Computed values

Q: What does rev-vdW-DF2 give for Lu3TlAs2S2 (space group R-3m)?
A: The net magnetization is 0.00 μ_B/atom.

Q: What does GGA-PBE give for Ni3Cr2F12 (space group R-3)?
A: The net magnetization is 0.00 μ_B/atom.

Task: estimate the r2SCAN meta-GGA result for PbHfF6 (space group P21/m).
Answer: net magnetization 0.00 μ_B/atom

Q: What does HSE06 hybrid DFT give for La2OSe2 (space group P2_1/c)?
A: The net magnetization is 0.00 μ_B/atom.

Task: estimate the r2SCAN+rVV10 result for Sc2ICl2 (space group C2/m).
Answer: net magnetization 0.00 μ_B/atom

Task: estimate the HSE06 hybrid DFT result for SrAgP (space group P-6m2).
Answer: net magnetization 0.00 μ_B/atom

Q: What does r2SCAN meta-GGA give for Li4Mo3O8 (space group Cm)?
A: The net magnetization is 0.00 μ_B/atom.

Q: What does r2SCAN+rVV10 give for Gd2NCl2 (space group P3m1) (remark: the magnetic order is undecided)?
A: The net magnetization is 2.99 μ_B/atom.

Task: estimate the r2SCAN meta-GGA result for EuMgSi (space group P-62m).
Answer: net magnetization 2.33 μ_B/atom
When EuMgSi (Pnma) is measured, the saturation moment per atom is 2.3 μB (powder, 3 K, vibrating sample magnetometry).

Q: What does r2SCAN+U give for LiMnScF7 (space group Cc) (remark: the magnetic order is undecided)?
A: The net magnetization is 0.40 μ_B/atom.

Task: estimate the GGA-PBE result for NiAs-type titanium monoarsenide.
Answer: net magnetization 0.00 μ_B/atom

Task: estimate the r2SCAN meta-GGA result for Ag2BaF4 (space group P4/mmm).
Answer: net magnetization 0.00 μ_B/atom

Q: What does HSEsol give for AlSi3As (space group Cc)?
A: The net magnetization is 0.00 μ_B/atom.

Q: What does r2SCAN+rVV10 give for Ba2Pd4GaSn (space group Pmm2)?
A: The net magnetization is 0.00 μ_B/atom.

Task: estimate the r2SCAN+rVV10 result for CoCO2Br2 (space group I-42d).
Answer: net magnetization 0.00 μ_B/atom

Q: What does r2SCAN+rVV10 give for (PH2Cl)(PCl3)(POCl3)·H2O (space group P1)?
A: The net magnetization is 0.00 μ_B/atom.

Q: What does r2SCAN meta-GGA give for NbCrB4 (space group P6/mmm)?
A: The net magnetization is 0.00 μ_B/atom.

Task: estimate the r2SCAN meta-GGA result for ReCo (space group Pmma).
Answer: net magnetization 0.00 μ_B/atom

Q: What does r2SCAN meta-GGA give for Mg2TaO3(BO3) (space group Cmcm)?
A: The net magnetization is 0.00 μ_B/atom.

Q: What does r2SCAN meta-GGA give for Sc2SiI (space group P6_3/mmc)?
A: The net magnetization is 0.00 μ_B/atom.

Task: estimate the GGA-PBE result for Cs5CuSe3 (space group Pmm2).
Answer: net magnetization 0.00 μ_B/atom

Task: estimate the r2SCAN meta-GGA result for LuNi4SnB (space group F-43m).
Answer: net magnetization 0.00 μ_B/atom

Q: What does r2SCAN+rVV10 give for RuTcBr6 (space group P-31m)?
A: The net magnetization is 0.00 μ_B/atom.

Task: estimate the GGA-PBE result for CeNi2 (space group Imma).
Answer: net magnetization 0.00 μ_B/atom